Calculated properties

| Compound | Space group | System | experiment | Functional | Remark | Result |
|---|---|---|---|---|---|---|
| CdZnCl4 | - | sheet | - | PBEsol+D3(BJ) | - | mean in-plane Young's modulus of the sheet 36.62 N/m |
| monoclinic CoCuGeSi | Pm | -1.6% uniaxial deformation along [010] | - | MACE-MPA-0 (machine-learned potential) | - | energy relative to the unstrained cell 0.469 meV/atom; uniaxial stress, positive in tension -0.687 GPa |
| trigonal WNb$_2$C$_3$ | P$\bar{3}$m1 | under biaxial strain of -1% in the (0001) plane | - | PET-OMAD-S (machine-learned potential) | - | energy relative to the unstrained cell 2.519 meV/atom; mean in-plane stress, positive in tension -3.793 GPa |
| tetragonal YGaAl$_2$N$_4$ | P$\bar{4}$2m | - | - | r2SCAN | without LO-TO splitting | top optical phonon 715 cm-1 |
| tetragonal RuIn$_3$ | P4$_2$/mnm | +3% uniaxial deformation along [001] | - | PBEsol | doubtful: the gap is so narrow that the bands may be inverted | hole mass (harmonic mean over directions) 0.315 m_e |
| orthorhombic Sc$_6$InN$_7$ | Immm | - | - | PET-MAD-S 1.6 (machine-learned potential) | without LO-TO splitting | top optical phonon 655 cm-1 |
| tetragonal Sc$_2$AlN$_3$ | P4/mmm | - | - | PBEsol | - | bulk modulus 219 GPa |
| rhombohedral MgZnO$_2$ | R3m | under biaxial strain of +0.5% in the (0001) plane | MgZnO2 (alloy, P63mc): band gap 4.5 eV (film) | PBE | - | calculated smallest direct gap 1.612 eV |
| pseudocubic cadmium indium selenide | - | - | - | PBEsol | - | hole mass (harmonic mean over directions) 0.743 m_e |
| hexagonal TaSiC$_2$ | P6$_3$mc | +3% uniaxial deformation along [1$\bar{1}$00] | - | PBEsol | - | calculated band gap 0.00 eV |
| tetragonal Sr$_6$CN$_2$Te | P4/mmm | at p = 6 GPa | - | PET-OMAD-S (machine-learned potential) | - | volume 22.6 Å³/atom |
| rhombohedral BiVO$_3$ | R3m | - | - | MACE-MPA-0 (machine-learned potential) | - | shear modulus (Hill average) 36.15 GPa; Young's modulus (Hill average) 94.44 GPa; elastic constant C11 159.5 GPa; elastic constant C12 67.88 GPa; elastic constant C13 39.79 GPa; elastic constant C33 127.9 GPa |
| soda niter (sodium nitrate) | - | - | static permittivity 5.2 (293 K) | PBE | - | static permittivity 5.6 |
| monoclinic YScAl$_2$O$_6$ | P2$_1$/c | - | - | LAK | - | calculated smallest direct gap 4.052 eV |
| cubic calcium fluoride | - | under biaxial strain of +0.5% in the (001) plane | unstrained CaF2 (fluorite, Fm-3m): density 3.2 g/cm³ | PBE | - | density 3.070 g/cm³; mean distance to the nearest neighbour 2.394 Å; shortest distance from Ca to its first shell of neighbours 2.394 Å; longest distance from Ca to its first shell of neighbours 2.394 Å; strain normal to the (001) plane -0.258 % |
| orthorhombic Fe$_4$Co$_3$Ni | Cmmm | under biaxial strain of -0.5% in the (001) plane | - | PBEsol | - | density 8.650 g/cm³; mean distance to the nearest neighbour 2.414 Å; shortest distance from Fe to its first shell of neighbours 2.409 Å |
| MgPbO3 | Pm-3m | - | - | PBEsol | - | volume 14.5 Å³/atom |
| cubic cobalt monogermanide | Pm$\bar{3}$m | at the lattice parameters of RuGe | - | LDA | doubtful | density of states within about 0.2 eV of the Fermi level 0.788 states/eV per atom; spin polarisation near the Fermi level -35.82 % |
| trigonal Ga$_6$PAs$_5$ | P3m1 | - | - | r2SCAN | - | volume 22.3 Å³/atom |
| Ta2O5 | Cmmm | started as Cmmm | Ta2O5 (phase not stated): formation enthalpy -488.8 kcal/mol, or -3.028 eV/atom (298 K, combustion calorimetry) | PBEsol | - | energy of formation -2.90 eV/atom |
| SrAl2TiO6 | P4/mmm | on the lattice of SrAl2ZrO6 | - | PBE | - | hole mass (harmonic mean over directions) 0.636 m_e |
| rutile HfO2 | P42/mnm | - | - | r2SCAN | doubtful | energy relative to the fluorite structure -46.72 meV/atom |
| CoFe | Pm-3m | - | bulk modulus 188 GPa (300 K) | PBEsol | - | bulk modulus 217 GPa |
| orthorhombic Cr$_2$SeTe | Amm2 | under biaxial strain of -0.75% in the (100) plane | - | PBEsol | - | volume 19.2 Å³/atom |